Simulation summary

Cr2 W5 [C2/m, no. 12], ε$_{biax}$ = -1.2% in the (010) plane
functional: r2SCAN
lattice parameter a: 9.630 Å
unit-cell edge length b: 3.121 Å
c-axis length: 6.833 Å
volumetric mass density: 16.73 g/cm^3
avg. NN distance r$_{NN}$: 2.636 Å
minimum distance from W to its nearest neighbors: 2.623 Å

Ge1 O2 [P2$_1$, no. 4]
functional: LDA
calculated bandgap energy: 3.17 eV
expt.: Ge1 O2 (rutile, P42/mnm): band gap = 4.68 eV (10 K, optical absorption)

Rh2O3(II)-type Fe2O3 [Pbcn]
functional: PBEsol+DMFT
largest persistent d-electron local moment in the paramagnet: 4.720 Bohr magnetons
largest instantaneous d-shell magnetic moment: 4.745 Bohr magnetons

Sr2CuGaO3S [P4/nmm], +3.6% shear strain between [001] and [110]
functional: MGGAC
calculated bandgap energy: 1.50 eV
expt.: unstrained Sr2CuGaO3S (P4/nmm): band gap = 2.43 eV (powder, diffuse reflectance)

C$_{10}$H$_4$N$_2$S$_2$ [P2$_1$/c, no. 14]
functional: HSE06+D3(BJ)
calculated bandgap energy: 2.56 eV

Pt5PbP [P4/mmm]
functional: PBEsol
bulk modulus B: 201 GPa

Cs2CeCl6 [P-3m1]
functional: PBEsol
elastic stiffness constant C$_{33}$: 20.76 GPa
elastic stiffness constant C$_{44}$: 5.20 GPa
ν$_{VRH}$: 0.292
polycrystalline P-wave velocity: 2.503 km/s
transverse acoustic velocity v$_T$ in polycrystalline form: 1.356 km/s
Debye characteristic temperature from elastic data: 142.2 K

Ca2 O10 P2 U1 [C2/m, no. 12]
functional: PBEsol+U
average volume per atom: 12.8 A^3/atom